{"compound": "Tl6ThI10", "space_group": "P-1", "method": "r2SCAN+rVV10", "E_form [eV atom⁻¹]": -0.90}
{"compound": "Cs2ZnPb", "space_group": "Cmcm", "method": "HSE06 hybrid DFT", "theoretical bandgap [eV]": 0.82}
{"compound": "Co₉Cu₂O₁₁", "space_group": "P3̄m1", "method": "r2SCAN+U", "remark": "the magnetic order is undecided", "net magnetic moment μ [μB/atom]": 0.00}
{"compound": "AlNiKF₆", "space_group": "Imma", "method": "r2SCAN+U", "net magnetic moment μ [μB/atom]": 0.00}
{"compound": "wurtzite-derived orthorhombic SnZnN₂", "space_group": "Pna2₁", "method": "HSE06 hybrid DFT", "E_form [eV atom⁻¹]": 0.02}
{"compound": "SrZnGe", "space_group": "P-6m2", "method": "r2SCAN meta-GGA", "volume [Å³/atom]": 24.6}
{"compound": "La3YTe6", "space_group": "R-3c", "method": "HSE06 hybrid DFT", "theoretical bandgap [eV]": 1.48}
{"compound": "K2NiAs2", "space_group": "Cmcm", "method": "DFT (PBE)", "theoretical bandgap [eV]": 0.07}
{"compound": "InScTe₂", "space_group": "R3̄m", "method": "r2SCAN+rVV10", "E_form [eV atom⁻¹]": -0.99}
{"compound": "NaF", "space_group": "P6₃/mmc", "measured": "NaF (Fm-3m): volume 12.49 Å³/atom (341 K, diffraction)", "method": "the RPA on the volume (on PBEsol's orbitals)", "RPA equilibrium volume [Å³/atom]": 12.38}
{"compound": "Pt₂Ba", "space_group": "P6/mmm", "method": "DFT (PBE)", "E_form [eV atom⁻¹]": -0.75}
{"compound": "MnNiTeO₆", "space_group": "P4₂nm", "method": "HSE06 hybrid DFT", "maximum magnetic moment on an individual atom [Bohr magnetons]": 2.68, "net magnetization [T]": 0.64, "energy change from FM to the most stable non-FM ordering [meV per magnetic atom]": 1}
{"compound": "S₂O₃Cl₄", "space_group": "P1", "method": "r2SCAN+D4", "E_form [eV atom⁻¹]": -0.71}
{"compound": "AlTlCs₂H₆", "space_group": "Fm3̄m", "method": "G0W0 with the Bethe-Salpeter equation (from r2SCAN)", "remark": "estimated for the indirect exciton, with the direct one at 3.22 eV", "theoretical optical gap E_opt from G_0W_0 plus the Bethe-Salpeter equation [eV]": 2.33}
{"compound": "Li₂Mg₃C₃N₁₂", "space_group": "C2/m", "method": "r2SCAN+rVV10", "net magnetic moment μ [μB/atom]": 0.00}
{"compound": "Tl₂NaO₂F₃", "space_group": "R3̄m", "method": "an optimally tuned hybrid with spin-orbit coupling", "theoretical bandgap [eV]": 2.12}
{"compound": "Re₂VO₈", "space_group": "P3̄m1", "method": "r2SCAN+rVV10", "ρ [g/cc]": 5.55, "energy above the lowest-energy combination of other phases [meV per atom]": 85, "cohesive energy (E_coh) [eV atom⁻¹]": 5.91}
{"compound": "Co₃Rb₄I₁₂", "space_group": "R3̄m", "method": "r2SCAN+U+rVV10", "remark": "the magnetic order is undecided", "net magnetic moment μ [μB/atom]": 0.00}
{"compound": "KCoO2", "space_group": "P4/nmm", "system": "double counting: following, kelvin: 600", "method": "PBEsol+DMFT at 600 K", "magnetic-ion PDOS normalized to the total DOS at the poorer DMFT gap edge (0 when the gap is absent or determined by a wide band) [%]": 85}
{"compound": "tetragonal KAlF4", "space_group": "P4/mbm", "measured": "volume 13.05 Å³/atom (diffraction)", "method": "DFT (PBE)", "volume [Å³/atom]": 13.8}
{"compound": "Zn₂PtNi", "space_group": "P4/mmm", "method": "r2SCAN meta-GGA", "net magnetic moment μ [μB/atom]": 0.00}
{"compound": "Cs2AgAsI6", "space_group": "Fm-3m", "method": "r2SCAN meta-GGA", "ρ [g/cc]": 4.94, "energy above the lowest-energy combination of other phases [meV per atom]": 27, "cohesive energy (E_coh) [eV atom⁻¹]": 2.34}
{"compound": "I-WCu₂S₄", "method": "r2SCAN meta-GGA", "gravimetric O₂ uptake in the first step [%]": 10.9}
{"compound": "AlYO₃", "space_group": "Pnma", "method": "diffusion Monte Carlo on cohesion (with LDA's fixed nodes)", "diffusion Monte Carlo cohesive energy [eV atom⁻¹]": 6.91}